BC8 silicon was studied in MACE-MPA-0 (machine-learned potential), where its S-wave velocity of the polycrystalline material equals 4.442 km/s and its Debye characteristic temperature from elastic data equals 553.0 K. Experiment gives Si (Ia-3) a Debye temperature of 517 K (polycrystal, calorimetric, low-temperature heat capacity). Experiment gives Si (Fd-3m) a transverse speed of sound of 5.33 km/s.

Within DFT (PBEsol), MoSi4C5 in P3m1 (+0.8% uniaxial strain along [11-20]) is found to have a density of states N(E) averaged over approximately EF ± 0.2 eV of 0.161 states/eV per atom, an E(ε) − E(0) of 0.656 meV/atom and a σ (uniaxial, tension positive) of 2.941 GPa.

monoclinic ordered W0.5Mo0.5N in No. 12 (-0.5% uniaxial strain parallel to [010]) was studied in MACE-MPA-0 (machine-learned potential), where its E(ε) − E(0) equals 0.441 meV/atom and its σ (uniaxial, tension positive) equals -2.834 GPa.

cubic indium phosphide in No. 216 (-1.5% uniaxial strain parallel to [110]) was studied in GFN1-xTB (tight binding) (remark: without LO-TO splitting), where its ω_max(Γ) equals 337 cm^-1. In experiments on unstrained InP (zinc blende, F-43m), the highest zone-centre phonon is 302 cm⁻¹ (confocal micro-Raman).

Within DFT (PBEsol), face-centered cubic ruthenium is found to have an average volume per atom of 13.4 A^3/atom. In the lab, Ru (P63/mmc) shows a volume of 13.55 Å³/atom (diffraction).

Within DFT (PBEsol), trigonal ordered CdS0.25Se0.25Te0.5 in No. 156 (+2% uniaxial strain parallel to [0001]) is found to have an average volume per atom of 30.4 A^3/atom.

Within PET-OMAD-S (machine-learned potential), monoclinic TaVSe5 in No. 6 (remark: doubtful: it relaxed to a cell whose proportions differ from the given one's by over 8%) is found to have a polycrystalline shear modulus in the Voigt-Reuss-Hill approximation of 4.80 GPa, a Young's modulus E in the Hill approximation of 12.35 GPa, a polycrystalline Poisson's ratio ν (Hill average) of 0.287, a vL (polycrystal) of 1.776 km/s, a S-wave velocity of the polycrystalline material of 0.970 km/s and a Debye characteristic temperature from elastic data of 104.6 K.

Within PET-OMat-S (machine-learned potential), trigonal Cu2FeSSe2 in No. 156 (-1% uniaxial strain parallel to [11-20]) is found to have an average volume per atom of 18.5 A^3/atom.

tetragonal YScGaN3 in No. 107 was studied in MACE-MPA-0 (machine-learned potential) (remark: without LO-TO splitting), where its ω_max(Γ) equals 574 cm^-1.

tetragonal Ba2TiSnO6 in No. 123 (biaxially strained by +0.5% in the (001) plane) was studied in DFT (PBE), where its electron band mass equals 0.29 mₑ.

trigonal ordered Ge0.25Si0.75 in No. 156 was studied in PET-MAD-S 1.6 (machine-learned potential), where its frequency of the lowest Γ-point optical mode (negative values denote imaginary frequencies) equals 68.67 cm^-1.

Within MACE-MPA-0 (machine-learned potential), trigonal ordered Ta0.75Nb0.25N in No. 156 is found to have a stiffness matrix element C44 of 40.13 GPa, a polycrystalline Poisson's ratio ν (Hill average) of 0.425, a vL (polycrystal) of 4.928 km/s, a S-wave velocity of the polycrystalline material of 1.782 km/s and a Debye characteristic temperature from elastic data of 258.3 K.

Within DFT (PBEsol), tetragonal HfAg in No. 129 is found to have a frequency of the lowest Γ-point optical mode (negative values denote imaginary frequencies) of 120.7 cm^-1.

Within DFT-LDA, hexagonal iron diselenide (FeSe2) in No. 194 is found to have an average volume per atom of 17.9 A^3/atom. Experimentally, FeSe2 (Pnnm) has a volume of 16.58 Å³/atom (diffraction).

Within MACE-MPA-0 (machine-learned potential), ZrGeSi2N4O2 in P1 is found to have an E_f of -1.42 eV atom⁻¹.

Within DFT (PBE), BiMn2SbO6 in R3 is found to have an average volume per atom of 12.8 A^3/atom.

Within DFT (PBEsol), tetragonal indium niobate (InNbO4) in No. 115 is found to have an average volume per atom of 11.2 A^3/atom. Experiment gives InNbO4 (P2/c) a volume of 11.96 Å³/atom (diffraction).

trigonal SnPtS2Se2 in No. 164 was studied in WC (remark: doubtful: the gap is so narrow that the bands may be inverted), where its electron band mass equals 0.32 mₑ.

rhombohedral EuZnTe2 in No. 166 was studied in MACE-MPA-0 (machine-learned potential), where its frequency of the lowest Γ-point optical mode (negative values denote imaginary frequencies) equals -33.79 cm^-1.

Within PET-OMat-S (machine-learned potential), tetragonal ZrTi3NbN5 in No. 107 is found to have an average volume per atom of 10.5 A^3/atom.

Within SevenNet-0 (machine-learned potential), Ca3CdCu2O6 in P2/m is found to have a compression modulus of 106 GPa.

Within MACE-MPA-0 (machine-learned potential), trigonal CrTiHfN3 in No. 156 is found to have an average volume per atom of 9.8 A^3/atom.

rhombohedral ordered Sc0.5In0.5N in No. 166 was studied in DFT (PBE) (remark: without LO-TO splitting), where its ω_max(Γ) equals 564 cm^-1.

In4SbAs3 in P-43m was studied in PET-MAD-S 1.6 (machine-learned potential), where its compression modulus equals 52 GPa.

1T'-molybdenum ditelluride was studied in r2SCAN+D3(BJ), where its density of states N(E) averaged over approximately EF ± 0.4 eV equals 0.300 states/eV per atom.

rhombohedral ordered ScIn0.5Al0.5O3 in No. 146 (under 6 GPa pressure) was studied in DFT (PBEsol), where its average volume per atom equals 10.7 A^3/atom.

tetragonal Ba2TaSnO6 in No. 123 was studied in MACE-MPA-0 (machine-learned potential), where its frequency of the lowest Γ-point optical mode (negative values denote imaginary frequencies) equals -57.60 cm^-1.

hexagonal MnRhGe in No. 189 was studied in DFT (PBEsol), where its average volume per atom equals 14.3 A^3/atom. As measured, MnRhGe (Ima2) has a volume of 14.71 Å³/atom (diffraction).

tetragonal sodium bismuth sulfide (NaBiS2) in No. 123 was studied in PET-OMAD-S (machine-learned potential), where its average volume per atom equals 22.3 A^3/atom.

trigonal Al3PAsSb in No. 156 was studied in r2SCAN0, where its calculated energy band gap equals 1.98 eV.

Within HSE06@PBE, orthorhombic Rb5LiS6 in No. 38 is found to have a calculated smallest direct gap of 2.622 eV.

Within PBE+U, tetragonal ordered Cs0.5Rb1.5VF6 in No. 115 is found to have a lattice constant a of 6.236 angstrom and a lattice constant c of 9.047 angstrom.